Computed values

W5TaAl2 (P-4m2) by r²SCAN+SOC -> volume 15.7 Å³/atom
BaSBr (Immm) by PET-OMAD-S+D3(BJ) (machine-learned potential) -> volume 32.4 Å³/atom
LiNbO3-type lithium metatantalate by r²SCAN+D3(BJ)-ATM -> volume 10.4 Å³/atom; vs measured: volume = 10.56 Å³/atom (diffraction)
1T-palladium disulfide by SCAN+rVV10 -> volume 17.8 Å³/atom; vs measured: PdS2 (Pbca): volume = 18.99 Å³/atom (diffraction)
monoclinic IBr3Cl4 (Pm, #6) by PET-OMat-S+D3(BJ) (machine-learned potential) -> volume 32.9 Å³/atom
cubic ordered Mg0.25Hg0.75Se (P-43m, #215) by r²SCAN+rVV10 -> volume 28.4 Å³/atom
tetragonal ScLuAs2O8 (I-4, #82) by DFT (PBEsol) -> volume 10.7 Å³/atom
TlAlPAs (R3m) by MS1 -> volume 25.3 Å³/atom